Calculated properties

Crystal; Space group; System; Method; Mean atomic volume [Å³/atom]; experimental value
tetragonal NbCr2; #141; -; MS-PBEl; 13.6; NbCr2 (Fd-3m): volume 14.13 Å³/atom (diffraction)
HgTe; F-43m; -; PET-MAD-S 1.6 (machine-learned potential); 35.6; volume 33.70 Å³/atom (diffraction)
Hf2Mo2SSe5Te2; Pm; -; rVV10; 24.1; -
monoclinic Ta3AgAu2; #12; -; r2SCAN; 17.3; -
rhombohedral CaZnGe2; #166; -; r2SCAN; 21.1; -
trigonal Sr3Li2Mg2P4; #164; -; OFR2; 22.2; -
monoclinic K2PbHfTe4; #10; external pressure of 2 GPa; r²SCAN+rVV10; 32.6; -
tetragonal GaAl2As3; #119; [001] axis strained uniaxially by -2%; optPBE-vdW; 23.7; -
monoclinic LaHS2; #11; [100] axis strained uniaxially by -1%; PBEsol; 21.3; -
hexagonal SiO2 (silicon(IV) oxide); #182; -; PET-OMAD-S (machine-learned potential); 16.0; SiO2 (P3121): volume 12.62 Å³/atom (diffraction)
triclinic CaPb3Ga4O10; #1; -; MACE-MPA-0+D3(BJ) (machine-learned potential); 13.6; -
trigonal RbCdTlCl6; #149; -; r²SCAN+SOC; 32.4; -
hexagonal ordered Al0.5Ga0.5; #187; -; r2SCAN; 16.6; -
hexagonal Ti2MoC2Si; #187; -; LDA; 11.5; -
CrAu4; C2/m; -; HSE06; 17.3; -
rhombohedral NbCr2C2; #166; [1-100] axis strained uniaxially by -0.75%; SevenNet-l3i5 (machine-learned potential); 10.5; -